With DFT-PBE, we obtain for tetragonal Heusler FeRh2Sb(100) (8.1 Å thick film) a DOS within ~0.2 eV of EF of 0.828 states/eV per atom, a spin polarization near EF of -38.20 % and a maximum local spin moment of 3.083 μ_B.
Calculations on LuAl3 (P6_3/mmc) with DFT (LDA) (remark: doubtful: it includes the strain energy of another functional's geometry) yield a formation energy from the elements of -0.40 eV/atom.
Calculations on Ga-site Mg (Mg_Ga) (site 4 of 5) in Ga5N2P2As (R3m) (6.67% Mg substitution) with DFT-PBE yield a lattice parameter a of 3.641 angstrom, a c-axis length of 46.01 angstrom, an average nearest-neighbor distance at the doped site of 1.984 angstrom and a ΔV/V (per-atom volumes) of -0.240 %.
Calculations on a two-dimensional structure of orthorhombic GeS (Pnma) (N = 3 layers) with rev-vdW-DF2 yield a conduction band minimum below the vacuum level of 3.76 eV. As measured, GeS (Pnma) has an electron affinity of 4.11 eV (photoemission ionisation energy minus band gap).